Calculated properties

- W3Mo2 (Fmmm), (010) surface, 8.9 Å film: PET-MAD-S 1.6 (machine-learned potential) surface energy 3.30 J/m²
- Hf3C2N (Immm, no. 71), neutral H in an interstitial position, 30-atom supercell: DFT-PBEsol density of states within about 0.4 eV of the Fermi level 0.196 states/eV per atom
- molybdenum, (111)-oriented slab, ≈8 Å thick, Mo → Nb substitution at the outermost Mo sites: vdW-DF2 computed band gap 0.00 eV
- Hf2Au (I4/mmm, no. 139): DFT-r2SCAN density of states within about 0.2 eV of the Fermi level 0.310 states/eV per atom, mean Fermi velocity 5.468 10⁵ m/s
- B2 ScCu: PET-OMAD-S (machine-learned potential) bulk modulus 90 GPa
- FePt2Ni2 (R-3m, no. 166), (10-11) facet, 9.1 Å thick film: DFT-PBEsol density of states within about 0.2 eV of the Fermi level 1.258 states/eV per atom, spin polarisation near the Fermi level -39.05 %, largest spin moment on one atom 2.781 μB
- Si3CGe2 (I-4m2, no. 119), (100) facet, 7.2 Å thick film: DFT-PBEsol mean distance to the nearest neighbour 2.141 Å, distance between the film's outermost nuclei 6.340 Å, shortest distance between two atoms 1.848 Å
- MgZnO2 (Pmc2_1, no. 26), (010) facet, 5.6 Å thick film: rigid-ion Morse (force field) surface energy 1.21 J/m²
- MgZnW2O8 (P2, no. 3), neutral W-site vacancy (site 2 of 2), 24-atom supercell: DFT-PBEsol net spin moment of the cell 6 μB, largest spin moment on one atom 0.975 μB
- TiIrO4 (Cmmm, no. 65): DFT-PBE lattice constant a 6.465 Å, lattice constant b 6.512 Å, lattice constant c 3.082 Å
- anatase iridium dioxide: DFT (LDA) density of states within about 0.2 eV of the Fermi level 0.587 states/eV per atom
- SnGeSSe (R3m, no. 160), (11-20) facet, 6.0 Å thick film: DFT-PBE electron affinity 3.91 eV
- PtSnSe (P2_13, no. 198), (001) facet, 12.7 Å thick film: DFT-PBE mean distance to the nearest neighbour 2.547 Å, distance between the film's outermost nuclei 11.08 Å, shortest distance between two atoms 2.436 Å
- HfTiNO (R3m, no. 160), F atom occupying an O lattice site, 14.3% F substitution: DFT (LDA) density of states within about 0.4 eV of the Fermi level 0.434 states/eV per atom
- HfNiSi (I-4m2, no. 119), neutral Ni self-interstitial, -0.75% biaxial strain in the (001) plane of the ordered structure, 24-atom supercell: DFT-PBE computed gap between filled and empty levels 0.000 eV
- AlBP2 (C2/m): r2SCAN+rVV10 density of states within about 0.4 eV of the Fermi level 0.041 states/eV per atom
- In4Ga2TeSe5 (Cm, no. 8), 2D form, 1L: PBE+D3(BJ) cleavage energy 0.31 J/m²
- magnesium silicon nitride (P3m1, no. 156): DFT-PBE shear modulus (Hill average) 81.45 GPa, Young's modulus (Hill average) 206.6 GPa, elastic constant C11 284.1 GPa, elastic constant C12 102.6 GPa, elastic constant C13 63.34 GPa, elastic constant C33 309.1 GPa [lab value: MgSiN2 (Pna21): shear modulus 113 GPa (powder), Young's modulus 281 GPa (ceramic)]
- Ge2SSe (P2_1/m, no. 11), 2D form, 3-layer-thick film: rev-vdW-DF2 mean distance to the nearest neighbour 2.482 Å, height between the outermost atoms 13.34 Å, mean spacing of the layers 5.367 Å
- Co4NiSi10 (C2/m, no. 12), neutral Si self-interstitial, 45-atom supercell: vdW-DF-cx density of states within about 0.4 eV of the Fermi level 0.231 states/eV per atom
- Zn5S3SeTe (Imm2, no. 44): DFT-HSE06 computed smallest direct gap 2.258 eV
- YAl3N4 (Cm, no. 8), (010) facet, 6.6 Å thick film: DFT-PBE ionization potential 4.40 eV
- SnGe7C4 (Cm), Ga substituting for C (site 2 of 4), 8.33% Ga: DFT-PBEsol lattice constant a 13.56 Å, lattice constant b 3.497 Å, lattice constant c 8.661 Å, mean distance from the doped site to its 4 nearest neighbours 2.340 Å, change in volume per atom 3.167 %
- SnS2 (Fdd2): DFT-r2SCAN mean electron mass 0.38 electron masses